| Formula | Space group | Functional | E_f [eV per atom] | expt. |
|---|---|---|---|---|
| monoclinic MnTa2O6 (manganese tantalate) | P2/c, #13 | r2SCAN+U | -3.0 | - |
| monoclinic Na3Cd2SbO6 | C2/m, #12 | r2SCAN | -1.7 | - |
| rhombohedral Mg12IrIn6 | R-3, #148 | r2SCAN | -0.1 | - |
| tetragonal Cs2Te4O9 (cesium tetratellurite) | I-42d, #122 | r2SCAN | -1.3 | - |
| cubic CeFeF6 | Fm-3m, #225 | r2SCAN+U | -3.5 | - |
| orthorhombic TiTa5Mn6 | Cmmm, #65 | r2SCAN | -0.1 | - |
| hexagonal Cs6VAs4 | P6_3mc, #186 | r2SCAN+rVV10 | -0.6 | - |
| tetragonal CaMg30FeO32 | P4/mmm, #123 | r2SCAN+U | -3.0 | - |
| monoclinic Li3AlH6 (lithium aluminum hexahydride) | P2_1/c, #14 | r2SCAN | -0.3 | Li3AlH6 (R-3): formation enthalpy -311 kJ/mol (most negative of the experimental literature values in a review) |
| Mn6(P3O10)(P2O7)2 | P21/m | r2SCAN+U | -2.4 | - |
| Pb(SH)Br | C2/m | r2SCAN+rVV10 | -0.6 | - |
| tetragonal Sc3NiPd2 | P4/mmm, #123 | r2SCAN | -0.8 | - |
| tetragonal Ti2VCuN | P4/mmm, #123 | r2SCAN | -0.8 | - |
| rhombohedral FePd3Sb8 | R-3, #148 | r2SCAN | -0.2 | - |
| ZrTa2Ru2 | Cmcm | r2SCAN | -0.4 | - |
| tetragonal Y5Ru2Au | I4/mcm, #140 | r2SCAN | -0.5 | - |